Simulation summary

When GaS (R-3m) is calculated with PBE+D3(BJ), the average volume per atom is 22 A^3/atom. In the lab, GaS (P63/mmc) shows a volume of 21.57 Å³/atom (diffraction).
When neutral V_Sn (site 1 of 3) in PbSnSe2 (P1) (24-atom cell, chemical potentials of the pure elements) is calculated with r2SCAN (remark: doubtful: it includes the strain energy of another functional's geometry), the formation enthalpy is 0.7 eV.
When the (010) facet of FeNiB2 (Pmn2_1) (20.8 Å thick film) is calculated with PBE (remark: doubtful), the WF is 4.5 eV.
We ran PBEsol on SrIr2 (I4_1/amd) (at a (001) biaxial strain of -1%) and found that its density of states within about 0.4 eV of the Fermi energy is 0.963 states/eV per atom.
We ran PBEsol+D3(BJ) on a two-dimensional structure of Bi2Sb4Se3Te6 (C2/m) (N = 2 layers) and found that its CBM depth below vacuum is 4.3 eV.
When the (001) facet of Mg6SiSn2 (Immm) (21.0 Å thick film) is calculated with TPSS, the CBM depth below vacuum is 3.8 eV.
When a two-dimensional structure of H5As3O10 (P-1) (1 ML) is calculated with HSE06@PBE, the calculated band gap Eg is 5.3 eV.
We ran r2SCAN on a sheet of BiSbS3 (Cm) (2 layers) and found that its calculated band gap Eg is 1.2 eV.
When a two-dimensional structure of LaI3 (R-3) (N = 2 layers) is calculated with PBE+D3(BJ), the IP is 6.7 eV.
We ran r²SCAN+SOC on neutral Ga_Lu in Lu2AlGaB8 (Amm2) (calculated in a cell of 24 atoms) and found that its density of states within about 0.4 eV of the Fermi energy is 0.149 states/eV per atom.
When the (11-20) facet of ordered Mg0.5Zn0.5O (R3m) (6.5 Å thick film) is calculated with PBEsol (remark: doubtful: it includes the strain energy of another functional's geometry), the surface formation energy is 1.4 J m-2.
When the (11-20) facet of GaAlAsSb (R3m) (10.6 Å thick film) is calculated with LDA, the IP is 5.1 eV.
We ran PBEsol on the (010) facet of TiVO4 (Cmmm) (6.6 Å thick film) (remark: doubtful: it includes the strain energy of another functional's geometry) and found that its surface formation energy is 0.5 J m-2.
When a two-dimensional structure of BiSb3Se2Te4 (Cm) (N = 2 layers) is calculated with PBEsol+D3(BJ), the electron effective mass is 0.08 m_e.
When Ba2ZrTiO6 (P4mm) is calculated with PBEsol, the calculated band gap Eg is 2.4 eV. As measured, Ba2ZrTiO6 (alloy, Pm-3m) has a band gap of 3.3 eV (diffuse reflectance).
When GeTe (Pnma) is calculated with MACE-MPA-0 (machine-learned potential), the formation energy per atom is -0.1 eV per atom. In the lab, GeTe (R3m) shows a formation enthalpy of -7.8 kcal/mol (298 K).
We ran PBEsol on Ag9In2Sn (P2/m) and found that its density of states within about 0.4 eV of the Fermi energy is 0.293 states/eV per atom.
We ran PBE on Cs2HI (P4/mbm) and found that its electron effective mass is 0.64 m_e.
When the (101) facet of tetragonal WSi2 (I4/mmm) (14.8 Å thick film) is calculated with LDA, the WF is 5.2 eV. In the lab, WSi2 (I4/mmm) shows a work function of 4.62 eV.
We ran PBE on Mg6S5Se (P3m1) and found that its calculated widest DOS gap near the Fermi level EF is 3.005 eV and its calculated ε(lowest unoccupied) − ε(highest occupied) is 3.005 eV.
We ran PBEsol on the (11-20) facet of ThPd2H2 (P6/mmm) (6.9 Å thick film) and found that its surface formation energy is 1.3 J m-2.
We ran r²SCAN+rVV10 on Sb substituting for Te (site 4 of 4) in Mo3ReTe8 (Pmm2) (6.25% Sb) and found that its density of states within about 0.4 eV of the Fermi energy is 0.392 states/eV per atom.
We ran PBE0@PBE on Mg3B2O6 (Pnnm) and found that its calculated widest DOS gap near the Fermi level EF is 7.999 eV and its calculated ε(lowest unoccupied) − ε(highest occupied) is 7.999 eV.
We ran PBEsol on Al4GeO8 (C2/m) and found that its incompressibility is 181 GPa.
We ran MACE-MPA-0+D3(BJ) (machine-learned potential) on the (001) facet of orthorhombic LaLuO3 (11.6 Å thick film) and found that its surface formation energy is 1.5 J m-2.
When the (010) surface of HfTiSi4 (Amm2) (5.4 Å film) is calculated with RPBE, the WF is 4.1 eV.
We ran PBE on the (11-20) facet of PbAs2O6 (P-31m) (10.0 Å thick film) and found that its surface formation energy is 0.5 J m-2.
We ran vdW-DF2 on a neutral Al vacancy (site 2 of 3) in Zn2GaAl3O8 (Cm) (28-atom cell, from the pure elements) (remark: doubtful: it includes the strain energy of another functional's geometry) and found that its formation enthalpy is 10.9 eV.
We ran PBE on Au2O3 (Fdd2) and found that its a-axis lattice constant is 10.59 Å, its lattice parameter b is 12.97 Å, its c lattice constant is 4.047 Å, its mass density is 10.55 g/cm^3, its average nearest-neighbor distance is 2.000 Å and its min. internuclear distance is 1.977 Å. As measured, it has a = 10.52, b = 12.827, c = 3.838 Å (diffraction, on the paper's own axes) and a density of 11.33 g/cm³.
We ran PBE on neutral V_Zn in Mg2ZnO3 (Immm) (30-atom cell, chemical potentials of the pure elements) and found that its formation enthalpy is 4.5 eV.
When the (001) facet of rocksalt PbSe (12.2 Å thick film) is calculated with LDA, the IP is 4.7 eV.
We ran PBEsol on In3AlGa2P3As3 (P31m) (remark: doubtful: it includes the strain energy of another functional's geometry) and found that its formation energy per atom is -0.2 eV per atom.